| Crystal | Symmetry | System | Functional | Result | experimental value |
|---|---|---|---|---|---|
| HfTi2S5Se | No. 156 | at the lattice parameters of HfZr2S5Se | HSE06+D3(BJ) | calculated direct gap E_g,dir 0.861 eV | - |
| YCuOS | No. 129 | at the lattice parameters of YCuOSe | DFT (PBEsol) | calculated direct gap E_g,dir 1.189 eV | - |
| Cs2AgBiBr6 | No. 225 | (001) biaxial strain, ε = +0.5% | M11 | calculated direct gap E_g,dir 7.861 eV | Cs2AgBiBr6 (Fm-3m): smallest direct gap = 2.5 eV (film, optical absorption) |
| Ba4N2HI | R-3m | +2.25% uniaxial strain along [0001] | AM05 | calculated direct gap E_g,dir 1.374 eV | - |
| MgCN2 | P63/mmc | at 3 GPa | DD-RSH-CAM | calculated direct gap E_g,dir 6.904 eV | - |
| Zn2Pb3Te5 | No. 119 | - | r2SCAN meta-GGA | calculated direct gap E_g,dir 0.849 eV | - |
| PbGe2Br6 | No. 12 | - | GW (G0W0@HSE06) | calculated direct gap E_g,dir 3.630 eV | - |
| cinnabar-type HgTe | - | (11-20) biaxial strain, ε = -1% | DD-r²SCANH | calculated direct gap E_g,dir 1.356 eV | unstrained HgTe (F-43m): band gap = 0.0 eV (300 K) |
| CsKSb2SSe3 | P1 | -2.25% biaxial strain in the (001) plane | DFT (PBEsol) | calculated direct gap E_g,dir 1.523 eV | - |
| HfPt2S3Se3 | P3m1 | - | HSE06+D3(BJ) | calculated direct gap E_g,dir 1.411 eV; hole effective mass m_h* harmonically averaged over directions 0.443 m0 | - |
| ZnN6 | No. 5 | +3% axial strain in the [100] direction | HSE06 hybrid DFT | calculated direct gap E_g,dir 4.929 eV | - |
| Cd3S2Se | No. 71 | - | HSE06 hybrid DFT | calculated direct gap E_g,dir 0.701 eV | - |
| chalcopyrite CuGaTe2 | - | - | GLLB-SC | calculated direct gap E_g,dir 0.949 eV | band gap = 1.24 eV (chalcopyrite) |
| scheelite ZrGeO4 | - | - | HSE06@PBE | calculated direct gap E_g,dir 6.087 eV | - |
| Hf2SnS2Se4 | No. 156 | - | r²SCAN+D3(BJ)-ATM | calculated direct gap E_g,dir 1.673 eV | - |
| chalcopyrite AgInTe2 | - | (100) biaxial strain, ε = -1.6% | evGW0@r²SCAN | calculated direct gap E_g,dir 0.923 eV | unstrained AgInTe2 (I-42d): smallest direct gap = 1.12 eV (300 K, absorption) |
| pyrochlore Sc2Si2O7 | - | pressure: 2 GPa | r2SCAN meta-GGA | calculated direct gap E_g,dir 4.396 eV | - |
| Rb3HCl2 | P-3m1 | - | HSE06 hybrid DFT | calculated direct gap E_g,dir 4.802 eV | - |
| Be2PN3 | No. 36 | pressure: 2.5 GPa | HSE06 hybrid DFT | calculated direct gap E_g,dir 6.471 eV | - |
| SnSiO4 | No. 65 | +3% biaxial strain parallel to (010), zero out-of-plane strain | DFT-LDA | calculated direct gap E_g,dir 1.367 eV | - |
| cubic ZnO2 | - | (001) biaxial strain, ε = +1% | TASK | calculated direct gap E_g,dir 3.784 eV | - |
| MgCd2SeTe2 | No. 8 | pressure: 2 GPa | DFT-LDA | calculated direct gap E_g,dir 0.916 eV | - |
| ZrTiO4 | No. 5 | (001) biaxial strain, ε = -3% | evGW0@PBEsol | calculated direct gap E_g,dir 5.047 eV | unstrained ZrTiO4 (alloy, Pbcn): band gap = 3.65 eV (diffuse reflectance at room temperature) |
| NaAg3ZrSe4 | No. 215 | - | AK13 | calculated direct gap E_g,dir 2.603 eV | - |
| Hg4CdS5 | No. 119 | - | PBEsol0 | calculated direct gap E_g,dir 1.101 eV | - |
| Ir2SbAsSe2 | No. 4 | -2.25% uniaxial deformation along [001], cell otherwise fixed | HSE06 hybrid DFT | calculated direct gap E_g,dir 2.103 eV | - |
| TiPtS3Se | P3m1 | -0.8% biaxial strain in the (0001) plane | HISS+SOC | calculated direct gap E_g,dir 1.119 eV | - |
| InGa5ScSb7 | No. 160 | - | HSE12s | calculated direct gap E_g,dir 0.723 eV; hole effective mass m_h* harmonically averaged over directions 0.196 m0 | - |
| Na2La2SSe3 | No. 156 | - | GW (G0W0@r²SCAN) | calculated direct gap E_g,dir 3.572 eV | - |
| MgTl2S4 | No. 166 | - | r²SCAN+D3(BJ) | calculated direct gap E_g,dir 0.719 eV | - |
| BaB2SnO6 | R-3 | -0.5% biaxial strain in the (0001) plane | HISS+SOC | calculated direct gap E_g,dir 7.103 eV | - |
| Cs2NaSbSe4 | No. 121 | - | HSE06 hybrid DFT | calculated direct gap E_g,dir 2.715 eV | - |